formula & symmetry & case & method & remark & result & observed \\
\hline
Nb$_{3}$GdO$_{6}$ & P6$_{3}$22, no. 182 & - & HSE06, on the structure from r2SCAN & - & electronic contribution to the relative permittivity at the HSE06 level 8.10 & - \\
Ga$_{2}$ZnIr$_{2}$RuGe$_{2}$ & Pnn2, no. 34 & (013)-oriented surface & r2SCAN & may be polar & surface energy γ 1.6 J/m² & - \\
Al$_{4}$Cu & I4/mmm, no. 139 & - & r2SCAN, from the Fermi surface & - & average plasma frequency 9.25 eV & - \\
FeNi & I41/amd & - & r2SCAN & - & maximum local magnetic moment 3.03 μB; μ$_{0M}$ 1.90 T; unsigned degree of spin polarisation at E$_{F}$ 68 %; energy of the lowest non-ferromagnetic order relative to the ferromagnetic state 107 meV per magnetic atom & FeNi (Fm-3m): saturation magnetisation = 1.6 T (300 K, saturation flux density, quasi-static); FeNi (alloy, Fm-3m): ordered moment = 2.6 μB (for Fe, neutron diffuse scattering) \\
Gd2O3 & Ia-3 & - & r2SCAN with the gap of HSE06, with independent particles & - & extinction coefficient k of the film at 193 nm 0.47; n$_{film}$(193 nm) 2.63 & - \\
ordered Mg$_{0.25}$Hg$_{0.5}$Zn$_{0.25}$Se & I$\bar{4}$2m, no. 121 & temperature: 300 & r2SCAN+rVV10 & - & κ$_{L}$ along the highest-κ direction at 300 K (r2SCAN, BTE) 1.26 W/m-K; κ$_{L}$ (avg., isotopically pure, 300 K, r2SCAN-BTE) 1.05 W/m-K; four-phonon contribution to the total scattering rate of heat-carrying phonons at 300 K (dispersion-corrected r2SCAN) 37 %; κ-weighted median phonon MFP (r2SCAN, BTE, 300 K) 6.8 nm; r2SCAN-BTE κ$_{l}$ ∥ a at 300 K 1.26 W/m-K; BTE-calculated b-direction phonon thermal conductivity κ$_{ph}$ at 300 K in r2SCAN 1.26 W/m-K & - \\
YGdRb$_{2}$S$_{4}$ & R$\bar{3}$m, no. 166 & - & r2SCAN & - & bulk elastic modulus 46 GPa & - \\
Mg$_{2}$CaAsP & P3m1, no. 156 & temperature: 300 & r2SCAN & - & κ$_{L}$ along the highest-κ direction at 300 K (r2SCAN, BTE) 6.56 W/m-K; κ$_{L}$ (avg., isotopically pure, 300 K, r2SCAN-BTE) 6.04 W/m-K; relative weight of four-phonon processes in the scattering of heat-conducting phonons at 300 K (r2SCAN Boltzmann transport) 5.3 %; κ-weighted median phonon MFP (r2SCAN, BTE, 300 K) 27.0 nm; r2SCAN-BTE κ$_{l}$ ∥ a at 300 K 6.56 W/m-K; BTE-calculated b-direction phonon thermal conductivity κ$_{ph}$ at 300 K in r2SCAN 6.56 W/m-K & - \\